| Crystal | Space group | Case | Theory | Remark | Result | observed |
|---|---|---|---|---|---|---|
| VPtSSe3 | P3m1 | under biaxial strain of -4.5% in the (0001) plane | DFT (PBE) | - | electronic density of states near the Fermi level (within about 0.2 eV) 0.433 states/eV per atom; spin polarization near the Fermi level 42.00 %; highest spin magnetic moment among all atomic sites 1.108 Bohr magnetons | - |
| NbGa3 | I4/mmm | at 10 GPa | DFT (PBE) | without LO-TO splitting | highest Γ-point phonon frequency 265 cm^-1 | - |
| ReTe2 | R3m | - | rev-vdW-DF2 | - | DOS(E_F) 0.794 states/eV per atom; average v_F 2.556 10⁵ m/s | - |
| InVP2Br2 | P-6m2 | - | vdW-DF-cx | without LO-TO splitting | highest Γ-point phonon frequency 433 cm^-1 | - |
| Cr3TaNb2C6 | P-6 | - | PET-OMat-S (machine-learned potential) | - | lowest zone-centre optic mode frequency (negative when imaginary) 140.7 cm^-1 | - |
| ZrTaAlC | P3m1 | - | MACE-MPA-0 (machine-learned potential) | - | volume 15.7 Å^3/atom | - |
| ScInAl2N4 | Pm | under biaxial strain of +1% in the (100) plane | DFT (PBEsol) | - | E(ε) − E(0) 2.134 meV atom⁻¹; average in-plane normal stress (+ tensile, − compressive) 2.818 GPa | - |
| Ni3Si | Pm-3m | - | DFT-LDA | - | average v_F 1.666 10⁵ m/s | - |
| ScZrCo2In | Cmmm | - | DFT-LDA | - | formation energy from the elements -0.42 eV/atom | - |
| CaMg2Br6 | - | freestanding sheet | PW91 | - | valence band maximum below the vacuum level 7.43 eV | - |
| Sr2HfTiO6 | P4/mmm | -0.5% uniaxial strain along [100] | DFT (PBEsol) | - | volume 12.8 Å^3/atom | - |
| Fe3Co2Pd | P-3m1 | - | DFT (r2SCAN) | - | formation energy from the elements -0.09 eV/atom | - |
| chalcopyrite AgGaSe2 | I-42d | - | DFT-LDA | - | elastic tensor component C33 78.42 GPa; elastic tensor component C44 26.29 GPa; ν_VRH 0.361; v_L (polycrystal) 4.005 km/s; isotropic aggregate V_S 1.868 km/s; Debye temperature (elastic) 217.8 K | C33 = 70.7 GPa (inelastic neutron scattering), C44 = 21.2 GPa (inelastic neutron scattering), Debye temperature = 156 K (chalcopyrite) |
| rock-salt NbC | Fm-3m | - | DFT (PBEsol) | - | electronic density of states near the Fermi level (within about 0.2 eV) 0.360 states/eV per atom; average v_F 8.206 10⁵ m/s | - |
| BaAg2As2 | I4/mmm | +1.5% uniaxial strain along [100] | PET-MAD-S 1.6 (machine-learned potential) | - | E(ε) − E(0) 1.241 meV atom⁻¹; uniaxial stress (tension positive) 1.132 GPa | - |
| PdAg2Sn | Fm-3m | - | RPBE | - | calculated band gap E_g 0.00 eV | - |
| Sc2Ni2SnS | R3m | under biaxial strain of +2% in the (0001) plane | DFT (PBEsol) | doubtful | electronic density of states near the Fermi level (within about 0.2 eV) 0.137 states/eV per atom | - |
| Cd2I3Cl | R-3m | under biaxial strain of +1.6% in the (0001) plane | PET-OMAD-S+D3(BJ) (machine-learned potential) | - | E(ε) − E(0) 2.688 meV atom⁻¹; average in-plane normal stress (+ tensile, − compressive) 0.841 GPa | - |
| BiSbSTe2 | - | freestanding sheet | GLLB-SC | - | calculated band gap E_g 1.53 eV | - |
| NiCu4Zn5 | P4/mmm | under biaxial strain of -0.8% in the (001) plane | PET-OMat-S (machine-learned potential) | - | E(ε) − E(0) 0.321 meV atom⁻¹; average in-plane normal stress (+ tensile, − compressive) -0.454 GPa | - |
| BaCuGaP2 | I-4m2 | - | rev-vdW-DF2 | - | formation energy from the elements -0.61 eV/atom | - |
| Cd2LaSbO6 | R-3 | - | DFT (PBEsol) | - | formation energy from the elements -1.89 eV/atom | - |
| Al4Se3S | P3m1 | - | GW (G₀W₀@PBE) | - | calculated minimum direct band gap 3.371 eV | - |
| Ge2SbAlTe5 | P3m1 | under biaxial strain of -2% in the (0001) plane | DFT (r2SCAN) | - | calculated band gap E_g 0.00 eV | - |